## Mg2BN2Br [C2/c], at 8 gigapascals
PBEsol results
atomic volume: 13.5 Å³ per atom

## LiNbO3-type ZnGeO3 [R3c]
HISS results
atomic volume: 9.3 Å³ per atom

## In3Ga4P6As [R3m]
HSE06 results
atomic volume: 23.0 Å³ per atom

## antiperovskite Sc3InN [Pm-3m], uniaxial [111] strain of -3%
HISS results
atomic volume: 17.2 Å³ per atom
expt.: unstrained Sc3InN (Pm-3m): volume 17.60 Å³/atom (diffraction)

## CaTa2O6 [C2/m]
vdW-DF2 results
atomic volume: 14.7 Å³ per atom
expt.: CaTa2O6 (Pnma): volume 12.41 Å³/atom (diffraction)

## SrO2 [Cmcm], -1% uniaxial strain along [100]
SevenNet-l3i5 (machine-learned potential) results
atomic volume: 17.6 Å³ per atom
expt.: unstrained SrO2 (I4/mmm): volume 13.76 Å³/atom (diffraction)

## LiNiAl2 [Fm-3m]
r2SCAN+rVV10 results
atomic volume: 12.4 Å³ per atom

## InAl3PSb3 [R3m], uniaxial [11-20] strain of -1%
HSE06 results
atomic volume: 28.2 Å³ per atom